compound	space group	system	method	remark	result	measured
MoIr$_{5}$Al$_{4}$	P4/mmm, No. 123	(101) slab, slab thickness = 11.4 Å	DFT-PBEsol	-	work function 4.13 eV	-
In$_{3}$AsSb$_{2}$	P1, No. 1	substitutional Mg on the In site (next to 3 As, 2 In and 1 Sb), site fraction 1/18	DFT-HSE06	doubtful	density of states within about 0.4 eV of the Fermi level 0.285 states/eV per atom	-
Mn$_{2}$Ga$_{3}$	P4/m, No. 83	substitutional Pb on the Ga site (next to 8 Ga and 4 Mn), site fraction 1/18	DFT-r2SCAN	-	lattice constant a 6.215 Å; lattice constant c 3.909 Å; mean distance from the doped site to its 12 nearest neighbours 2.900 Å; change in volume per atom 5.997 %	-
FeCo$_{3}$Pd$_{3}$	Imm2, No. 44	-	EAM (force field)	-	shear modulus (Hill average) 53.15 GPa; Young's modulus (Hill average) 145.3 GPa; Poisson's ratio (Hill average) 0.367; longitudinal speed of sound in a polycrystal 4.997 km/s; transverse speed of sound in a polycrystal 2.293 km/s; elastic Debye temperature 327.6 K	-
WPt9In2	P4/mmm	Zn substituting for Pt (site 1 of 4), 2.78% Zn	DFT (LDA)	-	density of states within about 0.4 eV of the Fermi level 0.499 states/eV per atom	-
Sn$_{2}$Ge$_{3}$SeTe$_{4}$	R3m, No. 160	-	PET-OMAD-S (machine-learned potential)	without LO-TO splitting	highest zone-center phonon frequency 169 cm-1	-
V$_{2}$MoPd	-	(110) thin film, approximately 11 Å thick, with Zn on the outermost Pd sites	DFT-HSE06	-	work function 4.68 eV	-
Nb$_{4}$Mn$_{5}$Al	P4/mmm, No. 123	(110) slab, slab thickness = 6.4 Å	DFT-r2SCAN	-	density of states within about 0.2 eV of the Fermi level 0.833 states/eV per atom; spin polarisation near the Fermi level -19.57 %; largest spin moment on one atom 2.928 μB	-
Ta$_{5}$Nb$_{2}$Co$_{6}$	R$\bar{3}$m, No. 166	(10$\bar{1}$1) slab, slab thickness = 8.4 Å	DFT-PBEsol	-	work function 4.34 eV	-
yttrium indium oxide	Pnma, No. 62	(100) slab, slab thickness = 5.8 Å	vdW-DF-cx	-	calculated band gap 1.89 eV	bulk YInO3 (P63cm): band gap 3.8 eV (powder, diffuse reflectance edge)
Li5CuO4	C2/m	-	WC	-	mean electron effective mass 1.11 m_e	-
Nb$_{2}$CoRh	C2/m, No. 12	-	DFT-PBEsol	doubtful: the cell and its end members may not have kept one structure	energy of mixing from NbRh and NbCo in the Pmma structure 33.55 meV/atom	-
Nb$_{2}$Mo	I4/mmm, No. 139	(100) slab, slab thickness = 8.0 Å	SG4	-	work function 3.69 eV	-
L21 MnCo$_{2}$Sn	-	substitutional vanadium on the Co site, site fraction 1/16	DFT (LDA)	doubtful	density of states within about 0.4 eV of the Fermi level 0.607 states/eV per atom; spin polarisation near the Fermi level 19.29 %; net spin moment of the cell 36.16 μB; largest spin moment on one atom 3.073 μB	-
WRuPdSi$_{3}$	Pmm2, No. 25	-	DFT-PBEsol	-	density of states within about 0.4 eV of the Fermi level 0.248 states/eV per atom	-
TaWSe$_{4}$	P$\bar{6}$m2, No. 187	neutral F at an interstitial site, 24-atom supercell	r²SCAN+rVV10	-	density of states within about 0.4 eV of the Fermi level 0.199 states/eV per atom	-